{"formula": "Cs1 H2 O4 P1", "sg": "P21/m", "case": "-3% uniaxial strain along [001]", "xc": "r²SCAN+D3(BJ)", "computed smallest direct gap [eV]": 6.147}
{"formula": "Rh-Ni-Al compound RhNiAl2", "sg": "P4/mmm", "case": "+2.4% uniaxial strain along [001], other dimensions held", "xc": "MACE-MPA-0 (machine-learned potential)", "energy relative to the unstrained cell [meV/atom]": 5.636, "uniaxial stress, positive in tension [GPa]": 5.640}
{"formula": "GaAlSb2", "sg": "P3m1", "case": "-4.5% biaxial strain in the (11-20) plane", "xc": "DFT (PBE)", "volume [Å³ per atom]": 28.4}
{"formula": "S1 Te3 Ti2", "case": "2D sheet, +1.5% biaxial strain in its plane", "xc": "DFT (PBEsol)", "mean distance to the nearest neighbour [Å]": 2.582, "height between the outermost atoms [Å]": 3.760, "shortest distance from S to its first shell of neighbours [Å]": 2.385, "longest distance from S to its first shell of neighbours [Å]": 2.397}
{"formula": "Li4Ti5Mn3O16 (lithium titanium manganese oxide)", "sg": "Cm", "xc": "PBE+U", "volume [Å³ per atom]": 10.7}
{"formula": "NaMnO2 (sodium manganese oxide)", "sg": "P2/c", "case": "-0.8% biaxial strain in the (010) plane", "xc": "DFT (PBEsol)", "remark": "doubtful", "hole mass (harmonic mean over directions) [m_e]": 0.829}
{"formula": "Pt4Pd3NiSi8 (platinum palladium nickel silicide)", "sg": "Pm", "case": "+1% biaxial strain in the (001) plane", "xc": "MACE-MPA-0 (machine-learned potential)", "volume [Å³ per atom]": 14.9}
{"formula": "rock-salt SnS", "sg": "Fm-3m", "case": "on the lattice of PbS", "experimental value": "unstrained SnS (Pnma): longitudinal speed of sound = 3715 m/s, or 3.715 km/s (ultrasonic pulse echo), transverse speed of sound = 1701 m/s (ultrasonic pulse echo); unstrained SnS (phase not stated): Debye temperature = 270 K (80 K)", "xc": "DFT (PBEsol)", "longitudinal speed of sound in a polycrystal [km/s]": 4.120, "transverse speed of sound in a polycrystal [km/s]": 2.460, "elastic Debye temperature [K]": 275.0}
{"formula": "MgCu2-type ZrZn2", "experimental value": "volume = 16.86 Å³/atom (diffraction)", "xc": "PET-OMat-S (machine-learned potential)", "volume [Å³ per atom]": 17.0}
{"formula": "Bi2 Se1 Te1", "sg": "P3m1", "case": "+1.5% biaxial strain in the (0001) plane", "xc": "PBE+D3(BJ)", "volume [Å³ per atom]": 31.5}
{"formula": "ScBN2", "sg": "P-62m", "xc": "rev-vdW-DF2", "density [g/cm³]": 3.254, "mean distance to the nearest neighbour [Å]": 1.633, "lattice constant a [Å]": 5.257, "lattice constant c [Å]": 5.360, "mean distance from the Sc site to its 3 nearest neighbours [Å]": 2.045}
{"formula": "TiMoN2 (titanium molybdenum nitride)", "sg": "P-3m1", "xc": "PET-OMat-S (machine-learned potential)", "remark": "without LO-TO splitting", "highest zone-center phonon [cm⁻¹]": 565}
{"formula": "Ti3Fe5B2 (titanium iron boride)", "sg": "P4/mbm", "xc": "DFT (PBE)", "lattice constant a [Å]": 8.646, "lattice constant c [Å]": 2.900}
{"formula": "ScSr2NbO6", "sg": "P4/mmm", "xc": "MACE-MPA-0 (machine-learned potential)", "volume [Å³ per atom]": 13.8}
{"formula": "tetragonal YOCl", "case": "on the lattice of PrOCl", "xc": "PBE0", "computed smallest direct gap [eV]": 7.413}
{"formula": "Li3Co2VO6 (lithium cobalt vanadium oxide)", "sg": "C2/m", "case": "-3% uniaxial strain along [010]", "xc": "DFT (PBEsol)", "volume [Å³ per atom]": 8.0}
{"formula": "As1 B1 In1 N1", "sg": "P3m1", "xc": "rev-vdW-DF2", "volume [Å³ per atom]": 14.9}
{"formula": "PdPtCo2O4 (palladium platinum cobalt oxide)", "sg": "P2/m", "case": "+1.5% biaxial strain in the (010) plane", "xc": "PET-MAD-S 1.6 (machine-learned potential)", "energy relative to the unstrained cell [meV/atom]": 7.557, "mean in-plane stress, positive in tension [GPa]": 7.761}
{"formula": "Ni-Pd compound NiPd", "sg": "P-3m1", "xc": "DFT (PBEsol)", "lowest optical phonon at the zone centre (negative if imaginary) [cm⁻¹]": 68.73}
{"formula": "Li-Ga compound Li2Ga", "sg": "Cmcm", "case": "+1% biaxial strain in the (010) plane", "experimental value": "unstrained Li2Ga (Cmcm): volume = 15.83 Å³/atom (diffraction)", "xc": "DFT (r2SCAN)", "remark": "doubtful", "volume [Å³ per atom]": 15.3}
{"formula": "Ge2 Sc2 Te5", "sg": "P-3m1", "case": "+6.75% shear strain between [1-100] and [0001]", "xc": "rev-vdW-DF2", "energy relative to the unstrained cell [meV/atom]": 4.672, "shear stress [GPa]": 0.434}
{"formula": "C1 Ge3 Si4", "sg": "Amm2", "case": "-1.6% uniaxial strain along [010]", "xc": "PBE+D3(BJ)", "energy relative to the unstrained cell [meV/atom]": 2.468, "uniaxial stress, positive in tension [GPa]": -2.765}
{"formula": "RuZrTiN3 (ruthenium zirconium titanium nitride)", "sg": "P3m1", "xc": "SevenNet-0 (machine-learned potential)", "volume [Å³ per atom]": 10.9}
{"formula": "KFeSe2 (potassium iron selenide)", "sg": "C2/c", "case": "+1% biaxial strain in the (001) plane", "xc": "SevenNet-l3i5 (machine-learned potential)", "energy relative to the unstrained cell [meV/atom]": 0.476, "mean in-plane stress, positive in tension [GPa]": 0.270}
{"formula": "CsNaCl2", "sg": "R-3m", "case": "+3% biaxial strain in the (0001) plane", "xc": "PET-OMAD-S (machine-learned potential)", "energy relative to the unstrained cell [meV/atom]": 3.908, "mean in-plane stress, positive in tension [GPa]": 0.685}
{"formula": "L12 PdAu3", "sg": "Pm-3m", "xc": "AM05", "elastic constant C44 [GPa]": 48.48, "Poisson's ratio (Hill average)": 0.412, "longitudinal speed of sound in a polycrystal [km/s]": 3.563, "transverse speed of sound in a polycrystal [km/s]": 1.378, "elastic Debye temperature [K]": 183.7}
{"formula": "In1 Sb1 Te3", "case": "2D sheet, -2% biaxial strain in its plane", "xc": "DFT (PBEsol)", "computed smallest direct gap [eV]": 1.007}
{"formula": "LuNbO4 (lutetium niobium oxide)", "sg": "P-4m2", "xc": "GW (G0W0@PBE)", "remark": "doubtful: the step to a band edge, which was taken from another method's bands, may not hold here", "computed band gap [eV]": 1.19}
{"formula": "Pb2Si (lead silicide)", "sg": "Imm2", "xc": "LAK", "density of states within about 0.2 eV of the Fermi level [states/eV per atom]": 0.193}
{"formula": "HfZr2N3 (hafnium zirconium nitride)", "sg": "P63/mmc", "xc": "PET-OMat-S (machine-learned potential)", "formation energy [eV per atom]": -1.77}
{"formula": "NbMoS4 (niobium molybdenum sulfide)", "sg": "P-6m2", "xc": "rVV10", "volume [Å³ per atom]": 19.0}
{"formula": "TaNb5C6", "sg": "R32", "case": "at 3 GPa", "xc": "DFT (LDA)", "density of states within about 0.4 eV of the Fermi level [states/eV per atom]": 0.754}